First-principles data

Calculations on Sr2HfSnO6 (strontium hafnium tin oxide) (space group Fm-3m, No. 225) with r2SCAN yield a theoretical minimum direct band gap of 4.868 eV.
With PBE+U, we obtain for ScCu2GaO4 (scandium copper gallium oxide) (space group P-3m1, No. 164) (with the lattice vectors of ScCu2InO4) a theoretical minimum direct band gap of 1.567 eV.
With HSE03, we obtain for an isolated sheet of SnYSbTe4 (with the lattice vectors of SnBiSbTe4) a theoretical minimum direct band gap of 0.798 eV.
With mBJ, we obtain for HfSn3O8 (hafnium tin oxide) (space group P-4m2, No. 115) (with the lattice vectors of HfZr3O8) a theoretical minimum direct band gap of 2.904 eV.
With rev-vdW-DF2, we obtain for B2O3 (space group R-3c, No. 167) ((0001) in-plane biaxial strain of +3%) a theoretical minimum direct band gap of 4.669 eV.
Calculations on SrSnBr4 (strontium tin bromide) (space group P4/nmm, No. 129) with HSE06@PBE yield a theoretical minimum direct band gap of 3.600 eV.
Calculations on BiSbSe3 (space group C2, No. 5) with HSE06 yield a theoretical minimum direct band gap of 1.618 eV.
Calculations on ZrTiO4 (zirconium titanium oxide) (space group P-4m2, No. 115) with GW (G₀W₀@PBEsol) yield a theoretical minimum direct band gap of 4.085 eV. In experiments on ZrTiO4 (alloy, Pbcn), the band gap is 3.65 eV (diffuse reflectance at room temperature).
With GLLB-SC, we obtain for Sn3N4 (tin nitride) (space group I-43d, No. 220) a theoretical minimum direct band gap of 1.260 eV. Experimentally, Sn3N4 (Fd-3m) has a band gap of 1.6 eV (powder, soft X-ray absorption and emission spectroscopy).
Calculations on Ag2ZnSnS4 (silver zinc tin sulfide) (space group I-42m, No. 121) ((100) in-plane biaxial strain of +1.6%) with PBEsol (remark: doubtful: the gap is so narrow that the bands may be crossed or inverted) yield a theoretical minimum direct band gap of 0.112 eV.
Calculations on Zn5Se4Te (space group I-4m2) with HSE06 yield a theoretical minimum direct band gap of 1.951 eV.
Calculations on 2H-GaSb ((10-10) in-plane biaxial strain of -2%) with r2SCAN yield a theoretical minimum direct band gap of 0.194 eV. Experimentally, GaSb (P63mc) has a band gap of 0.84 eV (nanostructure, monochromated valence EELS onset).